With DFT-r2SCAN, we obtain for monoclinic GaZnYO4 [C2] a calculated Eg^dir of 2.65 eV.
With DFT-r2SCAN, we obtain for orthorhombic Mg3BaO4 [Pmn2_1] a calculated Eg^dir of 2.93 eV.
With r2SCAN+U, we obtain for rhombohedral InFeNiO4 [R3m] a calculated Eg^dir of 2.14 eV.
With DFT-HSE06, we obtain for cubic pyrochlore Os2Ca2O7 a calculated Eg^dir of 1.73 eV. As measured, Os2Ca2O7 (weberite, orthorhombic, Imma) has a band gap of 0.24 eV (20 K, optical reflectance).
Calculations on orthorhombic NbHfLaO5 [Pbca] with DFT-r2SCAN yield a calculated Eg^dir of 1.65 eV.
Calculations on monoclinic Cu2TbAg6K5F32 [P2] with DFT-HSE06 (remark: 4f levels left out) yield a calculated Eg^dir of 3.73 eV.
Calculations on pseudowollastonite-type barium metagermanate with DFT-r2SCAN yield a calculated Eg^dir of 4.34 eV.
Calculations on La4CuMn3P3O4Te [Pmm2] with DFT-HSE06 yield a calculated Eg^dir of 1.21 eV.
Calculations on monoclinic NbRhF8 [C2/c] with r2SCAN+rVV10 yield a calculated Eg^dir of 2.08 eV.
With DFT-r2SCAN, we obtain for CaSeO4 [I41/a] a calculated Eg^dir of 4.51 eV.
With DFT-HSE06, we obtain for orthorhombic LiAlC2N4 [Pbcn] a calculated Eg^dir of 4.84 eV.
With r2SCAN+rVV10, we obtain for orthorhombic GeB2Se5 [Cmcm] a calculated Eg^dir of 0.46 eV.
With r2SCAN+U, we obtain for trigonal TiGaO3 [P-31m] (spin polarization neglected) a calculated Eg^dir of 2.56 eV.
Calculations on tetragonal BeZnLi4O4 [I-42m] with DFT-HSE06 yield a calculated Eg^dir of 5.84 eV.
With HSE06+D3, we obtain for VSe [P63/mmc] a calculated Eg^dir of 2.87 eV, a density of 6.15 g/cm³ and an energy above the convex hull of competing phases of -204 meV atom⁻¹.
Calculations on monoclinic CdNa4O3 [Cc] with DFT-HSE06 yield a calculated Eg^dir of 2.38 eV and a calculated E_gap with SO coupling of 2.38 eV.
With DFT-HSE06, we obtain for Ag4WO5 [I-4] a calculated Eg^dir of 2.39 eV, a calculated E_gap with SO coupling of 2.29 eV, a density of 6.15 g/cm³ and an energy above the convex hull of competing phases of 17 meV atom⁻¹.
With DFT-r2SCAN, we obtain for CuSc2O4 [P-1] a calculated Eg^dir of 1.84 eV.
With r2SCAN+rVV10, we obtain for monoclinic thallium gallium selenide [C2/c] a calculated Eg^dir of 1.72 eV.
Calculations on LiNbO3-type lithium metatantalate with DFT-HSE06 yield a calculated Eg^dir of 5.46 eV. As measured, it has a smallest direct gap of 4.9 eV (298 K).
With DFT-HSE06, we obtain for CuFeSe2 [I-42d] a calculated Eg^dir of 1.52 eV and a calculated E_gap with SO coupling of 1.39 eV.
Calculations on trigonal Al3BiTe6 [P-31c] with r2SCAN+rVV10 yield a calculated Eg^dir of 2.27 eV.
Calculations on rhombohedral TiLi3CsS4 [R3m] with HSEsol yield a calculated Eg^dir of 4.19 eV and a density of 2.33 g/cm³.
Calculations on Na2CuCoF6 [P21/c] with DFT-HSE06 yield a calculated Eg^dir of 3.79 eV, a density of 3.94 g/cm³ and an energy above the convex hull of competing phases of 2 meV atom⁻¹.